Simulation summary

Within PBEsol, CoWP (Pnma) (+1% uniaxial strain along [010]) is found to have a D(E) averaged from about 0.4 eV below to about 0.4 eV above E_F of 0.610 states/eV per atom, a strain energy E_s of 0.912 meV per atom and a uniaxial stress σ (positive in tension) of 2.624 GPa.
wurtzite AlN (+3.6% biaxial strain in the (0001) plane, other dimensions held) was studied in PBEsol, where its nearest-neighbor distance averaged over all atoms equals 1.931 Å, its minimum first-shell distance around Al equals 1.931 Å and its first-shell Al bond distance (max.) equals 1.945 Å.
Within PBEsol, cubic Pb3SnO (Pm-3m) is found to have an atomic volume of 25.0 Å³ per atom.
orthorhombic Pb2HfSnO6 (Pmm2) was studied in HSE06, where its calculated electronic band gap equals 3.50 eV.
Within LDA, hexagonal CrVS4 (P-6m2) (+2.25% shear strain between [11-20] and [0001]) is found to have a calculated electronic band gap of 0.00 eV.
Experiment gives TiS2 (C6, P-3m1) an electron mass of 1.5 m_e (single crystal, 9e+20 carriers per cm³, 298 K, n-type, Ti-rich). TiS2 (Pca21) was studied in r2SCAN, where its CBM effective mass equals 1.15 mₑ.
tetragonal ordered Sn0.1Si0.9 (I-4m2) was studied in PBEsol, where its lattice parameter a equals 3.918 Å, its c equals 27.75 Å, its calculated density equals 2.896 g/cm³, its nearest-neighbor distance averaged over all atoms equals 2.383 Å, its minimum first-shell distance around Si equals 2.360 Å and its first-shell Si bond distance (max.) equals 2.536 Å.
Within r2SCAN, rhombohedral MnS (R-3m) (on the lattice of MnSe) is found to have a magnetization M of 0.00 μ_B/atom.
Within r2SCAN, hexagonal BaCuP (P63/mmc) (+1% uniaxial strain along [0001]) is found to have a D(E) averaged from about 0.2 eV below to about 0.2 eV above E_F of 0.187 states/eV per atom.
Within rev-vdW-DF2, trigonal Al2PCl (P3m1) is found to have a CBM effective mass of 0.36 mₑ.
hexagonal LuH2Cl (P6/mmm) was studied in r2SCAN (remark: doubtful: the gap is so narrow that the bands may be inverted), where its m_h* (harmonic average over directions) equals 0.098 mₑ.
monoclinic Fe2Co2BC (Pm) (+3% uniaxial strain along [100], other dimensions held) was studied in PBEsol, where its magnetization M equals 0.73 μ_B/atom.
Within PBE, Hf2RuNi (Cmmm) is found to have an atomic volume of 16.6 Å³ per atom.
Within r2SCAN, monoclinic MnZnS2 (Cm) is found to have a largest on-site spin moment of 4.121 μB.
Within r2SCAN+D3(BJ), orthorhombic AlB3P4 (Pmm2) is found to have a calculated electronic band gap of 0.17 eV.
Experimentally, SrZrO3 (Pnma) has a formation enthalpy of -1767.3 kJ/mol (298 K). Within LAK, SrZrO3 (P4mm) is found to have an E_form of -3.62 eV per atom.
Within revPBE, rhombohedral LaBiRu2O6 (R32) (at 7.5 GPa) is found to have a D(E) averaged from about 0.2 eV below to about 0.2 eV above E_F of 0.509 states/eV per atom, a spin polarisation near the Fermi level of -69.96 % and a largest on-site spin moment of 0.565 μB.
monoclinic MgPbCl2Br2 (Cm) was studied in PET-OMat-S+D3(BJ) (machine-learned potential), where its E_form equals -1.59 eV per atom.
monoclinic Co3IrSiGe (Pm) was studied in revPBE, where its calculated electronic band gap equals 0.00 eV.
wurtzite BP (P63mc) was studied in TASK, where its m_h* (harmonic average over directions) equals 0.296 mₑ.
Within LDA, TaSi5C6 (P3m1) is found to have a calculated electronic band gap of 0.00 eV.
Measurements on ZnS (F-43m) find a highest zone-centre phonon of 278 cm⁻¹ (at 16 K, by Raman scattering). rock-salt ZnS (Fm-3m) was studied in LDA (remark: without LO-TO splitting), where its highest phonon wavenumber at q = 0 (without LO–TO splitting) equals 136 cm-1.
Within LAK, Hf5ZrN6 (P-6m2) is found to have a D(E) averaged from about 0.4 eV below to about 0.4 eV above E_F of 0.234 states/eV per atom.
Li2TaNbO6 (P4/m) was studied in PBE, where its E_form equals -2.54 eV per atom.